DFT (r2SCAN) predicts that Sr2ScReO6 (space group P21/c, No. 14) has a maximum on-site magnetic moment of 0.89 Bohr magnetons, a μ0M of 0.00 T and a ferromagnetic stabilization energy relative to the lowest competing magnetic order of -9 meV per magnetic atom.

hybrid DFT (HSE06) predicts that TlCu4S3 (space group P4/mmm) has a cell volume per atom of 17.8 A^3/atom.

rev-vdW-DF2 gives IrSeI (space group Pnma, No. 62) a net magnetization of 0.00 μB per atom.

DFT (r2SCAN) predicts that CaCO3 (space group P41, No. 76) has a ΔHf of -2.37 eV atom⁻¹. When CaCO3 (R-3c) is measured, the formation enthalpy is -1207.6 kJ/mol, or -2.5032 eV/atom (298 K).

the learned potential PET-MAD predicts that CaAl2Si2-type BaMg2As2 (space group P-3m1) has an energy difference E(lowest other structure found) − E(crystal) of 31 meV/atom.

DFT (PBE) predicts that Ti3V2P3 (space group P63/mcm, No. 193) has a ΔHf of -1.05 eV atom⁻¹.

r2SCAN+rVV10 gives Rb2Mg3GeP4 (space group C222, No. 21) a net magnetization of 0.00 μB per atom.

DFT (r2SCAN) gives CsCuSe (space group P4/nmm, No. 129) a ΔHf of -0.69 eV atom⁻¹.

DFT (r2SCAN) gives Cu2FeTiS4 (space group P-42m) a mass density of 3.66 g/cm^3, a decomposition energy ΔEd (compound minus competing phases) of 54 meV/atom and a cohesion energy of 4.43 eV atom⁻¹.

r2SCAN+U predicts that MgFeF4 (space group Cmmm, No. 65) (remark: the magnetic order is undecided) has a net magnetization of 0.00 μB per atom.

r2SCAN+rVV10 predicts that Cs2(N3)Br (space group P4/mbm, No. 127) has a ΔHf of -0.86 eV atom⁻¹.

r2SCAN+rVV10 gives WMoOBr7 (space group P1, No. 1) a ΔHf of -0.87 eV atom⁻¹.

r2SCAN+rVV10 gives Li2MnCl4 (space group Cmmm) a ΔHf of -1.93 eV atom⁻¹.

r2SCAN+rVV10 gives KBa2Ta3O10 (space group Amm2, No. 38) a net magnetization of 0.00 μB per atom.

DFT (r2SCAN) predicts that Zr3CoSi3 (space group C2/m, No. 12) has a ΔHf of -0.92 eV atom⁻¹.

DD-RSH-CAM with spin-orbit coupling gives laffittite (AgHgAsS3) a computed bandgap energy of 2.19 eV. When AgHgAsS3 (Cc) is measured, the band gap is 1.9 eV (powder).

DFT (r2SCAN) gives LiAgIn2Po4 (space group I-4, No. 82) a net magnetization of 0.00 μB per atom.

r2SCAN+D4 gives dry ice (CO2) a net magnetization of 0.00 μB per atom.

DFT (r2SCAN) predicts that Li7Ge2AsO10 (space group C2/m, No. 12) has a cell volume per atom of 8.3 A^3/atom.

DFT (r2SCAN) gives ScInSn2 (space group P4/mmm, No. 123) a mass density of 6.93 g/cm^3, a decomposition energy ΔEd (compound minus competing phases) of 83 meV/atom, a cohesion energy of 3.52 eV atom⁻¹ and a density of states at the Fermi level of 0.44 per eV per atom.

DFT (r2SCAN) predicts that RbBaTa2S6 (space group P-3m1, No. 164) has a mass density of 5.21 g/cm^3, a decomposition energy ΔEd (compound minus competing phases) of 14 meV/atom and a cohesion energy of 5.21 eV atom⁻¹.

DFT (r2SCAN) gives MnFeVO4 (space group Imma, No. 74) a mass density of 5.01 g/cm^3, a decomposition energy ΔEd (compound minus competing phases) of -11 meV/atom, a cohesion energy of 5.56 eV atom⁻¹ and a density of states at the Fermi level of 0.32 per eV per atom.

DFT (PBE) gives Ti3TaNb4 (space group Im-3m, No. 229) a G of 24 GPa and an E-modulus of 67 GPa.

DFT (r2SCAN) gives rhombohedral Pb3(PO4)2 a net magnetization of 0.00 μB per atom.

DFT (r2SCAN) predicts that Rb2KWO3F3 (space group Fmm2, No. 42) has a net magnetization of 0.00 μB per atom.

hybrid DFT (HSE06) predicts that LaZnNTe (space group Pna21, No. 33) has a computed minimum direct band gap of 2.10 eV.

DFT (PBE) predicts that Sb8Te3 (space group R-3m, No. 166) has a cell volume per atom of 32.6 A^3/atom.

DFT (PBE) predicts that ZrFeSi (space group Pnma) has a ΔHf of -0.77 eV atom⁻¹.

r2SCAN+rVV10 gives Sr8Cu4Mn3O20 (space group P4/mmm, No. 123) (remark: the magnetic order is undecided) a maximum on-site magnetic moment of 2.61 Bohr magnetons, a μ0M of 0.35 T, an absolute DOS spin polarization at EF of 13 % and a ferromagnetic stabilization energy relative to the lowest competing magnetic order of 8 meV per magnetic atom.

r2SCAN+U+rVV10 gives Rb3Fe2Br2Cl7 (space group C2/m, No. 12) a ΔHf of -1.55 eV atom⁻¹.

PBE with spin-orbit coupling in second variation predicts that MnOsF7 (space group P3m1, No. 156) has a μ_orb(PBE) of the highest-moment atom of 0.003 Bohr magnetons.

DFT (PBE) gives CuPtF6 (space group P-1) a mass density of 5.86 g/cm^3, a decomposition energy ΔEd (compound minus competing phases) of -56 meV/atom, a cohesion energy of 3.41 eV atom⁻¹ and a density of states at the Fermi level of 0.55 per eV per atom.